Simulation summary

compound & symmetry & system & lab value & functional & average volume per atom [Å³ per atom] \\
\hline
InTiLa2O6 & R-3 & - & - & PBEsol & 13.0 \\
TaTiLaO6 & Pna21 & -0.75% biaxial strain in the (001) plane & - & PBE & 12.7 \\
NiCo5Fe6 & Cmmm & +1% biaxial strain in the (100) plane & - & PET-OMat-S (machine-learned potential) & 11.5 \\
BiHg2I & R3m & - & - & PET-MAD-S 1.6 (machine-learned potential) & 40.1 \\
GaAlNAs & P3m1 & +3% uniaxial strain along [1-100] & - & PBEsol & 16.6 \\
ordered Ge0.5Si0.5O2 & C2221 & +1% uniaxial strain along [001] & - & PBEsol & 14.6 \\
ordered Sn0.5Si0.5O2 & Cmmm & - & - & r2SCAN & 9.8 \\
Al3Cu3Co2 & P-6m2 & - & - & MACE-MPA-0 (machine-learned potential) & 13.2 \\
ordered PbZr0.5Ti0.5O3 & P4/mmm & at 5 GPa & - & PBEsol & 12.8 \\
HfTiW2Mo2 & Imm2 & - & - & SevenNet-l3i5 (machine-learned potential) & 17.9 \\
InPd5As & P4/mmm & +1.5% biaxial strain in the (001) plane & - & PET-MAD-S 1.6 (machine-learned potential) & 16.3 \\
ordered Si0.25Ge0.75O2 & C2 & +2% uniaxial strain along [100] & - & CHGNet 0.3.0 (machine-learned potential) & 15.3 \\
ordered Sc0.6In0.4N & R-3m & - & - & PET-OMAD-S+D3(BJ) (machine-learned potential) & 11.4 \\
WMoGe2Si2 & P4mm & - & - & PET-OMat-S (machine-learned potential) & 14.5 \\
ordered Mg3Sb1.5As0.5 & R-3m & - & - & r2SCAN & 27.4 \\
Zr2Pt3S2Se8 & P-3m1 & - & - & PBE+D3(BJ) & 21.5 \\
MgZnO2 & Ama2 & - & - & MACE-MPA-0 (machine-learned potential) & 12.8 \\
FeAl3La4O12 & Im-3m & - & - & r2SCAN & 10.9 \\
PtSeTe & P-3m1 & P-3m1 order with 25% unlike pairs & - & PBE+D3(BJ) & 21.9 \\
wurtzite zinc monoselenide & - & - & volume = 22.39 Å³/atom (diffraction) & r2SCAN & 22.7 \\
HfTi3CN3 & R3m & +2% biaxial strain in the (0001) plane & - & GFN1-xTB (tight binding) & 10.0 \\
ordered Cd0.125Zn0.875S & P3m1 & - & - & Stillinger-Weber (force field) & 20.4 \\
MoNbS4 & R3m & +0.8% uniaxial strain along [1-100] & - & LDA & 17.4 \\
Cu2O & Pn-3m & -0.75% biaxial strain in the (001) plane & unstrained Cu2O (Pn-3m): volume = 12.97 Å³/atom (diffraction) & rigid-ion Morse (force field) & 13.0 \\
ordered Ga0.75Al0.25As & Pmm2 & +1% biaxial strain in the (100) plane & - & PBEsol & 23.1 \\
FePtPdNi & Pmmm & - & - & LDA & 12.7 \\
VTaO5 & Pm & - & VTaO5 (Pnma): volume = 16.19 Å³/atom (diffraction) & PBEsol & 12.3 \\
magnesium nitride chloride & R-3m & - & - & PET-OMAD-S (machine-learned potential) & 13.9 \\
KLiNb2O6 & C2 & +1.6% biaxial strain in the (001) plane & - & r2SCAN & 14.3 \\
HfZr & R-3m & - & - & PBEsol & 21.8 \\
WSTe & P1 & - & - & PBE+D3(BJ) & 21.5 \\
Sn2CGe & P3m1 & - & - & LAK & 23.1 \\